Q: What does hybrid DFT (HSE06) give for Cs2VPbI6 (Fm-3m, No. 225)?
A: The maximum site-projected spin moment is 2.657 μ_B.

Q: What does DFT (r2SCAN) give for NaNiAs3O9 (P-6c2, No. 188)?
A: The maximum site-projected spin moment is 1.720 μ_B.

Q: What does TPSS give for PrOCl (P4/nmm)?
A: The maximum site-projected spin moment is 1.890 μ_B.

Task: estimate the AM05+U result for CaMnF4 (I4/mcm, No. 140).
Answer: maximum site-projected spin moment 4.690 μ_B

Task: estimate the DFT (r2SCAN) result for LiTiV2O6 (Cm, No. 8).
Answer: maximum site-projected spin moment 1.530 μ_B

Q: What does DFT (r2SCAN) give for NaSbMn2O6 (P4mm, No. 99)?
A: The maximum site-projected spin moment is 2.870 μ_B.

Task: estimate the DFT-PBE result for LaNi12C6 (R-3m).
Answer: maximum site-projected spin moment 0.000 μ_B

Task: estimate the LDA+U result for CsRbMnHgF6 (I-4m2, No. 119).
Answer: maximum site-projected spin moment 3.049 μ_B

Q: What does DFT (r2SCAN) give for FeTl2V2O8 (P4bm, No. 100)?
A: The maximum site-projected spin moment is 3.270 μ_B.

Q: What does DFT-PBE give for thortveitite-type Mn2P2O7 ((100) biaxial strain, ε = -0.5%)?
A: The maximum site-projected spin moment is 4.507 μ_B.

Q: What does PBE+U give for Be3Mn5Co4O16 (C2)?
A: The maximum site-projected spin moment is 4.550 μ_B.

Task: estimate the hybrid DFT (HSE06) result for Mg3Cu2O5 (Immm).
Answer: maximum site-projected spin moment 0.656 μ_B

Q: What does RPBE give for TiHf2NbO8 (P2, No. 3)?
A: The maximum site-projected spin moment is 0.476 μ_B.

Task: estimate the DFT (r2SCAN) result for Na4FeNi2O6 (C2/m, No. 12).
Answer: maximum site-projected spin moment 2.730 μ_B

In experiments on unstrained NiO (NaCl type, rhombohedrally distorted, R-3m), the ordered moment is 1.8 μB (for Ni).
Task: estimate the DFT-PBEsol result for NiO (R-3m) (+3% biaxial strain in the (11-20) plane).
Answer: maximum site-projected spin moment 1.276 μ_B, E(ε) − E(0) 13.95 meV per atom and ⟨σ_∥⟩ (tension positive) 8.482 GPa

Task: estimate the PBE+U result for La4AgMnO8 (Cmmm, No. 65).
Answer: maximum site-projected spin moment 3.860 μ_B

Task: estimate the DFT-PBE result for V9Co3Ge7 (P-6, No. 174).
Answer: maximum site-projected spin moment 0.000 μ_B

Task: estimate the PBE0 result for KFeCl4 (P21/c, No. 14) (magnetic ordering: ferromagnetic).
Answer: maximum site-projected spin moment 3.913 μ_B

Task: estimate the PBE+U result for Rb2TlVF6 (P-1, No. 2).
Answer: maximum site-projected spin moment 1.890 μ_B

Task: estimate the DFT (r2SCAN) result for K2Tl3FeO4 (Ibam, No. 72).
Answer: maximum site-projected spin moment 3.880 μ_B

Q: What does DFT (r2SCAN) give for Ba2Co2O5 (Ima2, No. 46)?
A: The maximum site-projected spin moment is 2.580 μ_B.

When unstrained CaMn2Sb2 (P-3m1) is measured, the ordered moment is 3.4 μB (for Mn, neutron diffraction).
Task: estimate the BLYP result for CaMn2Sb2 (P-3m1) (-2.4% biaxial strain in the (0001) plane, other dimensions held).
Answer: maximum site-projected spin moment 3.917 μ_B, E(ε) − E(0) 10.09 meV per atom and ⟨σ_∥⟩ (tension positive) -2.540 GPa

Q: What does WC give for L12 Ni3Pd (Pm-3m, No. 221)?
A: The maximum site-projected spin moment is 0.710 μ_B, the ν (Hill average) is 0.318, the polycrystalline longitudinal sound velocity is 5.931 km/s, the polycrystalline transverse sound velocity is 3.063 km/s and the θ_D^el is 451.5 K.

Experimentally, HFeO2 (Pnma) at ambient pressure has an ordered moment of 3.8 μB (powder, for Fe, quoted from Bocquet and Kennedy).
Task: estimate the DFT-PBEsol result for HFeO2 (P-1) (at 6 GPa).
Answer: maximum site-projected spin moment 3.529 μ_B

Task: estimate the rVV10 result for Rb2MnS2 (Ibam, No. 72).
Answer: maximum site-projected spin moment 4.179 μ_B

Measurements on MnGa4 (Im-3m) find an ordered moment of 0.8 μB (for Mn, at 1.5 K, by neutron powder diffraction, on a polycrystal).
Q: What does DFT (r2SCAN) give for MnGa4 (Im-3m, No. 229)?
A: The maximum site-projected spin moment is 1.901 μ_B.

Task: estimate the DFT-PBE result for Sc2Cr3Co9As7 (P-6, No. 174).
Answer: maximum site-projected spin moment 1.870 μ_B

Experimentally, unstrained LiLa2RuO6 (P21/c) has an ordered moment of 2.2 μB (powder, for Ru, neutron diffraction).
Q: What does DFT-PBE give for LiLa2RuO6 (P21/c, No. 14) ((100) biaxial strain, ε = +1.5%) (remark: not the ground state)?
A: The maximum site-projected spin moment is 1.911 μ_B, the E(ε) − E(0) is 2.786 meV per atom and the ⟨σ_∥⟩ (tension positive) is 2.613 GPa.

Q: What does DFT (LDA) give for FeOCl (P2/c, No. 13) (uniaxially strained by +1% along [100], zero transverse strain)?
A: The maximum site-projected spin moment is 3.782 μ_B.

Task: estimate the PBE+U result for Cs2VOF5 (Cmcm, No. 63).
Answer: maximum site-projected spin moment 0.000 μ_B

Task: estimate the PBE+U result for Li2Mn3O6 (P-1, No. 2).
Answer: maximum site-projected spin moment 3.830 μ_B

Task: estimate the PBE+U result for Cu2MnAlO5 (P63/mmc, No. 194).
Answer: maximum site-projected spin moment 4.090 μ_B